Computed values

Task: estimate the PBEsol result for TaWSi4 (010) (space group Cmmm, no. 65) (15.9 Å thick).
Answer: mean distance to the nearest neighbour 2.575 Å, distance between the film's outermost nuclei 14.32 Å and shortest distance between two atoms 2.526 Å

Task: estimate the PBEsol result for LiVF4 (space group I41/a, no. 88).
Answer: largest spin moment on one atom 1.583 μB

Q: What does rev-vdW-DF2 give for Sn substituting for Ge in MnP-type PtGe (space group Pnma) (1 in 16) (remark: doubtful: it includes the strain energy of another functional's geometry)?
A: The substitution energy is 0.36 eV.

Q: What does PBE give for a lead substitutional on indium in ordered InSb0.75As0.25 (space group P-43m, no. 215) (substitution level 1/16) (remark: doubtful)?
A: The substitution energy is 0.68 eV.

Task: estimate the PBEsol result for LaMnSi (100) (space group P4/nmm, no. 129) (8.0 Å thick).
Answer: computed band gap 0.00 eV

Q: What does PBEsol give for a neutral vacancy on the silicon sublattice in ordered Ge0.5Si0.5O2 (space group P21, no. 4) (supercell size: 24 atoms)?
A: The mean outward shift of the defect site's first shell of neighbours is -0.266 Å and the largest shift of a host atom is 0.642 Å.

Q: What does r2SCAN+D3(BJ)-ATM give for W2MoGe6 (space group C222, no. 21)?
A: The volume is 14.9 Å³/atom.

Task: estimate the PBE+D3(BJ) result for CdZn3S2Te2 (space group Cmm2, no. 35).
Answer: formation energy -0.57 eV/atom

Q: What does PBE give for an oxygen substitutional on nitrogen (site 3 of 3) in Ti4NbN5 (space group Immm, no. 71) (20% O doping)?
A: The density of states within about 0.4 eV of the Fermi level is 0.508 states/eV per atom.

Q: What does PBEsol give for A15 Ta (001) (8.5 Å thick)?
A: The density of states within about 0.2 eV of the Fermi level is 1.466 states/eV per atom.

Q: What does LDA give for ordered Mg0.5Zn0.5Ag3 (space group P4/mmm, no. 123)?
A: The density of states within about 0.4 eV of the Fermi level is 0.284 states/eV per atom.

Task: estimate the PBE+D3(BJ) result for ordered PtS0.5Se1.5 (space group P3m1, no. 156).
Answer: lattice constant a 3.725 Å and lattice constant c 9.544 Å

Q: What does PBE give for MgCdZnO3 (space group P3m1, no. 156)?
A: The formation energy is -1.66 eV/atom.

Q: What does PBE give for ordered W0.5Mo0.5 (010) (space group Cmmm, no. 65) (9.0 Å thick)?
A: The work function is 4.69 eV.

Q: What does PBEsol give for zinc-blende GaP (space group F-43m, no. 216)?
A: The computed band gap is 1.52 eV.
Experiment gives it a band gap of 2.26 eV (approximate).

Task: estimate the PBE result for a fluorine substitutional on oxygen (site 2 of 3) in Li2PdP2O7 (space group Imma, no. 74) (substitution level 1/14).
Answer: lattice constant a 6.447 Å, lattice constant b 13.22 Å, lattice constant c 7.641 Å, mean distance from the doped site to its 2 nearest neighbours 1.854 Å and change in volume per atom 3.868 %

Q: What does LDA give for A-Gd2O3 (0001) (5.8 Å thick)?
A: The electron affinity is 3.35 eV.
As measured, Gd2O3 (Ia-3) has an electron affinity of 2.5 eV.

Task: estimate the PBE result for hexagonal CsMgCl3.
Answer: lattice constant a 7.453 Å and lattice constant c 6.271 Å
When it is measured, a = 7.269, c = 6.187 Å.

Task: estimate the SevenNet-l3i5 (machine-learned potential) result for BaCdPF (100) (space group P4/nmm, no. 129) (4.3 Å thick).
Answer: surface energy 0.45 J/m2

Task: estimate the PBE result for a neutral vacancy on the silver sublattice in AgGaSbCl (space group R3m, no. 160) (28-atom host supercell, chemical potentials taken from the elemental phases).
Answer: formation energy 0.04 eV

Q: What does MACE-MPA-0 (machine-learned potential) give for Ba4Ge2Se4Te3S (space group Pm, no. 6)?
A: The highest zone-centre vibration of the computed cell is 354.8 cm⁻¹ and the energy of mixing from Ba2GeSe2Te2 and Ba2GeSe2S2 in the P21/m structure is 5.557 meV/atom.

Task: estimate the r2SCAN result for a neutral vacancy on the chromium sublattice in TiCrC2 (space group R-3m, no. 166) (supercell size: 28 atoms).
Answer: density of states within about 0.4 eV of the Fermi level 0.477 states/eV per atom

Q: What does PBE0@PBE give for a 2D sheet of r-BN (space group R3m, no. 160) (5-layer slab)?
A: The computed band gap is 5.98 eV.
As measured, BN (R3m) has an optical gap of 6.15 eV (film, 1 layer, 4 K, deep-UV reflectance contrast).

Q: What does r2SCAN give for Ti3VO8 (space group Cmmm, no. 65) (remark: doubtful)?
A: The density of states within about 0.4 eV of the Fermi level is 0.158 states/eV per atom.

Q: What does PBEsol give for Cu2AlInSn2O8 (space group C2/m)?
A: The density is 6.315 g/cm³, the mean distance to the nearest neighbour is 1.991 Å, the lattice constant a is 10.73 Å, the lattice constant b is 5.893 Å, the lattice constant c is 6.257 Å and the β of the conventional cell is 122.5 °.

Q: What does r2SCAN+rVV10 give for a tantalum substitutional on titanium (site 3 of 3) in Ti3VAl2C2 (space group P3m1, no. 156) (substitution level 1/12)?
A: The density of states within about 0.4 eV of the Fermi level is 0.413 states/eV per atom.

Q: What does HSE06 give for a sheet of MoS2?
A: The computed widest gap near the Fermi level is 2.242 eV and the computed gap between filled and empty levels is 2.242 eV.

Q: What does LDA give for a sheet of CoC2N2S2 (space group C2/m) (1 layer)?
A: The cleavage energy is 0.19 J/m2.

Q: What does HSE06+D3(BJ) give for 2H-SnS2?
A: The computed widest gap near the Fermi level is 2.310 eV and the computed gap between filled and empty levels is 2.310 eV.
When it is measured, the band gap is 2.22 eV (single crystal, n-type, grown by chlorine vapor transport).

Q: What does EAM (force field) give for Co2Cu (space group P2/m)?
A: The lowest optical phonon at the zone centre (negative if imaginary) is 106.5 cm⁻¹.

Task: estimate the revPBE+D3 result for layered hexagonal AlN (remark: doubtful: it includes the strain energy of another functional's geometry).
Answer: formation energy -1.44 eV/atom
When AlN (P63mc) is measured, the formation enthalpy is -76.1 kcal/mol (298 K, dissociation pressure).

Q: What does PBEsol give for Ga3AlN2As2 (space group Cmm2) (remark: doubtful)?
A: The density of states within about 0.4 eV of the Fermi level is 0.120 states/eV per atom.